First-principles data

compound, symmetry, system, method, remark, result, experiment
Ba2MnO6V, Pmm2, -, r2SCAN meta-GGA, -, density of states N(E) averaged over approximately EF ± 0.2 eV 0.058 states/eV per atom; spin polarisation in the vicinity of the Fermi level 100 %; largest on-site spin moment 3.312 Bohr magnetons, -
C15 ZrZn2, Fd-3m, -, GGA-PBEsol, -, density of states N(E) averaged over approximately EF ± 0.2 eV 1.266 states/eV per atom, -
As3In2PSb2, Pmm2, -, GGA-PBEsol, -, density of states N(E) averaged over approximately EF ± 0.2 eV 0.280 states/eV per atom, -
NiPt, R-3m, -, GGA-PBE, -, density of states N(E) averaged over approximately EF ± 0.2 eV 1.433 states/eV per atom; mean Fermi velocity ⟨vF⟩ 3.401 10⁵ m/s; spin polarisation in the vicinity of the Fermi level -66.99 %; largest on-site spin moment 0.820 Bohr magnetons, "Ni0.5Pt0.5 (alloy, Fm-3m): ordered moment = 0.28 μB (for Ni, magnetic diffuse neutron scattering)"
Ni2PdPtSi4, Pm, -, r2SCAN meta-GGA, -, density of states N(E) averaged over approximately EF ± 0.2 eV 0.226 states/eV per atom, -
Ge2TiV, Pmmm, external pressure of 4.5 GPa, GGA-PBEsol, -, density of states N(E) averaged over approximately EF ± 0.2 eV 0.699 states/eV per atom, -
NiO, Fm-3m, +2.4% biaxial strain in the (001) plane, GGA-PBE, not the ground state; doubtful, density of states N(E) averaged over approximately EF ± 0.2 eV 1.000 states/eV per atom; mean Fermi velocity ⟨vF⟩ 3.889 10⁵ m/s; largest on-site spin moment 0.000 Bohr magnetons; strain energy 39.97 meV/atom; mean in-plane normal stress in the tension-positive convention 7.976 GPa; spin polarisation in the vicinity of the Fermi level 0.75 %, "unstrained NiO (rock salt, Fm-3m): ordered moment = 2 μB (for Ni)"
HfTaB2, P4/mmm, -, rev-vdW-DF2, -, density of states N(E) averaged over approximately EF ± 0.2 eV 0.319 states/eV per atom; mean Fermi velocity ⟨vF⟩ 7.706 10⁵ m/s, -